Computed values

ordered PbZr₀.₅Ti₀.₅O₃ (Cm, monoclinic), -3% biaxial strain in the (010) plane
functional: DFT (PBEsol)
elastic strain energy: 18.47 meV/atom
mean in-plane normal stress in the tension-positive convention: -7.615 GPa

palladium ditelluride (Pnnm, orthorhombic)
functional: DFT (r2SCAN)
λep: 0.629
average distance an electron travels between collisions at 300 K: 4.668 nm
measured: PdTe2 (P-3m1): electron–phonon coupling constant 0.59 (polycrystal, by McMillan's formula, McMillan formula with mu* = 0.13)

SbAl₂B₂As₅ (R3m, rhombohedral)
functional: r2SCAN+D3(BJ)-ATM+SOC
N(E) within ~0.2 eV of EF: 0.376 states/eV per atom

BeZnTe₂ (I-42d, tetragonal)
functional: DFT (r2SCAN)
mh* (harmonic average over directions): 0.275 m_e